Calculated properties

We ran DFT (PBE) on ZrCoSn (space group P-62m, no. 189) and found that its volume is 17.7 Å³ per atom. In experiments on it, the volume is 17.48 Å³/atom (diffraction).
We ran r²SCAN+U on tetragonal LiMnO2 and found that its density is 4.22 g/cm³ and its energy above competing phases is 17 meV/atom. Measurements on LiMnO2 (orthorhombic, Pmmn) find a density of 4.2 g/cm³.
When Cs3NaPb8O18 (space group C2/m, no. 12) is calculated with r²SCAN+rVV10, the formation energy is -1.22 eV per atom.
When InTaS3I (space group Pmmn, no. 59) is calculated with r²SCAN+rVV10 (remark: the magnetic order is undecided), the largest atomic moment is 0.19 μB, the magnetisation is 0.00 T and the size of the spin polarisation at Fermi level is 0.0 %.
We ran r²SCAN+U on MnCrO5 (space group C2/c) and found that its density is 3.54 g/cm³ and its states at Fermi level is 0.174 per eV per atom.
We ran hybrid DFT (HSE06) on Li5Fe3Ga2O10 (space group Pm) and found that its band gap by HSE06 is 4.74 eV.
We ran r²SCAN+U on TlCuNiF6 (space group F-43m, no. 216) and found that its formation energy is -1.95 eV per atom.
When Tl3BSe3 (space group P21/m, no. 11) is calculated with r²SCAN+rVV10, the formation energy is -0.38 eV per atom.
When Yb2O3 (space group C2/m) is calculated with DFT (r2SCAN), the magnetic moment is 0.00 μB per atom.
When PdSeS (space group P21, no. 4) is calculated with optB86b-vdW, the density is 5.86 g/cm³ and the energy above competing phases is 37 meV/atom.
We ran r²SCAN+rVV10 on KIn4Cl5 (space group Immm, no. 71) and found that its formation energy is -1.19 eV per atom.
When TiRhAl (space group Pnma, no. 62) (spin-unpolarized) is calculated with DFT (r2SCAN), the computed band gap is 0.00 eV.